Benchmark for Sr3ZnPtO6 (R-3c)

Lattice constant a: calculated: r2SCAN 9.601 Å; PBE 9.691 Å | measured: 9.627 Å (293 K, diffraction)